Calculated properties

When B2 MgLi in Pm-3m is calculated with DFT (PBE), the computed E_gap is 0.00 eV. When AlGaAs2 in Cm is calculated with HSE06@PBE, the computed E_gap is 1.89 eV. We ran HSE06 hybrid DFT on monoclinic BiSbTe3 in P2/m, monoclinic and found that its computed E_gap is 0.35 eV. When orthorhombic TiGeO4 in Cmmm, orthorhombic is calculated with HSE06 hybrid DFT, the computed E_gap is 2.82 eV. When a sheet of Bi3SbTe3Se3 is calculated with HSE06 hybrid DFT, the computed E_gap is 0.86 eV. We ran DFT-LDA on Sc3SnC in Pm-3m and found that its computed E_gap is 0.00 eV. We ran HSE06@PBE on tetragonal RbK2TaO8 in I-4, tetragonal and found that its computed E_gap is 5.58 eV. We ran DFT (PBE) on vacancy-ordered double perovskite Cs2SnI6 and found that its computed E_gap is 0.26 eV. We ran r2SCAN meta-GGA on a (11-20) slab of rhombohedral Pb2PF in R-3m, rhombohedral (8.3 Å film) and found that its computed E_gap is 0.66 eV. When tetragonal Th4As3PTe4 in I-42m, tetragonal is calculated with DFT-LDA, the computed E_gap is 0.00 eV. When a (1 1 1) slab of body-centered cubic Au (17.8 Å film) is calculated with DFT (PBE), the computed E_gap is 0.00 eV. Experiment gives bulk Au (Fm-3m) a band gap of 0 eV (a metal, no gap). When a (1 0 0) slab of orthorhombic BaBiO2Cl in Cmcm, orthorhombic (8.7 Å film) is calculated with r2SCAN+D3(BJ), the computed E_gap is 2.13 eV. As measured, bulk BaBiO2Cl (Cmcm) has a band gap of 3.71 eV (powder, UV-vis diffuse reflectance). We ran PBE0@PBE on a (0001) slab of corundum-type Ga2O3 (4.5 Å film) and found that its computed E_gap is 4.88 eV. In the lab, bulk Ga2O3 (α, corundum, R-3c) shows a band gap of 5.1 eV. We ran r2SCAN meta-GGA on triclinic Sc6YGaN8 in P-1, triclinic and found that its computed E_gap is 0.72 eV. When a (1 0 0) slab of orthorhombic Al3PSb2 in Imm2, orthorhombic (4.2 Å film) is calculated with HSE06@PBE, the computed E_gap is 2.30 eV. When AlGa3PBi2Sb in Cm is calculated with LAK, the computed E_gap is 0.19 eV. We ran HSE06 hybrid DFT on CuAu-ordered Ga2SbAs and found that its computed E_gap is 0.18 eV. Experiment gives GaAs0.5Sb0.5 (alloy, F-43m) a band gap of 0.81 eV. We ran HSE06 hybrid DFT on a (1 1 0) slab of tetragonal AgInSe2 (4.4 Å film) and found that its computed E_gap is 2.74 eV. In experiments on bulk AgInSe2 (chalcopyrite, I-42d), the band gap is 1.24 eV (direct). We ran DFT (PBE) on a (0 1 0) slab of monoclinic VCo2NiSi2 in P2_1/m, monoclinic (3.5 Å film) and found that its computed E_gap is 0.00 eV. When a (1 0 0) slab of body-centered tetragonal In (15.4 Å film) is calculated with r2SCAN meta-GGA, the computed E_gap is 0.00 eV. When bulk In (I4/mmm) is measured, the band gap is 0 eV (a metal, no gap). When a (1 1 0) slab of tetragonal RbNaF2 in P4/mmm, tetragonal (10.6 Å film) is calculated with HSE06@PBE, the computed E_gap is 6.42 eV. When a freestanding sheet of monoclinic SnMoS2Se2 in Pm, monoclinic (2 layers) is calculated with PBE+D3(BJ), the computed E_gap is 0.00 eV. When monoclinic Bi2Sb2S3Te3 in Cm, monoclinic is calculated with HSE06+D3(BJ), the computed E_gap is 0.71 eV. When orthorhombic ZnCdP4 in F222, orthorhombic is calculated with DFT (PBE), the computed E_gap is 0.92 eV.